Cs$_2$TlYF$_6$ (Fm-3m, #225) | r²SCAN | formation energy from the elements -3.34 eV/atom
MnTcI6 (R3) | r2SCAN+U+rVV10 | mean atomic volume 35.7 A^3/atom
Ba$_2$SrTeO$_6$ (C2/m, #12) | HSEsol | calculated band-gap energy 5.52 eV
CuWO$_3$F$_2$ (P2$_1$/m, #11) | r²SCAN | maximum hopping amplitude t$_{max}$ of the frontier d bands 0.043 eV | spread in frontier d-orbital energies ε$_d$ 0.00 eV | bandwidth of the frontier d states 0.55 eV | electronic dimensionality from the connectivity of the dominant hopping integrals 3
NaSn$_2$As$_2$ (R-3m, #166) | r2SCAN+rVV10 | mean atomic volume 25.4 A^3/atom [experimental value: volume 25.55 Å³/atom (diffraction)]
Tl$_3$BrF$_2$ (Cmcm, #63) | PBEsol | calculated band-gap energy 2.97 eV
Li$_2$Ni$_3$O$_6$ (P-1, #2) | r2SCAN+U | net magnetization 0.00 μB per atom
Li$_4$Ni$_3$F$_{12}$ (P-1, #2) | r2SCAN+U | formation energy from the elements -2.50 eV/atom
manganous bromide (P-1, #2) | r2SCAN+rVV10 | formation energy from the elements -1.20 eV/atom [experimental value: MnBr2 (P-3m1): formation enthalpy -92 kcal/mol, or -1.33 eV/atom (298 K, from Mn(s) and liquid Br2, evaluated from literature data)]
Sc$_4$Hf$_3$Os$_5$ (P4/mmm, #123) | r²SCAN | net magnetization 0.09 μB per atom
K$_2$Lu$_2$CuO$_5$ (P-3m1, #164) | r2SCAN+rVV10 | mass density 6.67 g/cm^3 | decomposition energy ΔE$_d$ (compound minus competing phases) 77 meV atom⁻¹ | cohesion energy 5.48 eV/atom | D(E$_F$) 0.24 per eV per atom
Ta$_2$O$_4$TeI (Cm, #8) | r²SCAN | formation energy from the elements -2.27 eV/atom
caesium lead triiodide (R-3, #148) | r2SCAN+rVV10 | formation energy from the elements -1.12 eV/atom [experimental value: CsPbI3 (Pnma): formation enthalpy -538.9 kJ/mol (solution calorimetry in DMSO)]
K3As7 (R-3) | r2SCAN+rVV10 | formation energy from the elements -0.41 eV/atom
ScCu4In (F-43m) | PBE | calculated band-gap energy 0.00 eV
AlSiTe3 (P-31m) | r2SCAN+rVV10 | calculated band-gap energy 1.40 eV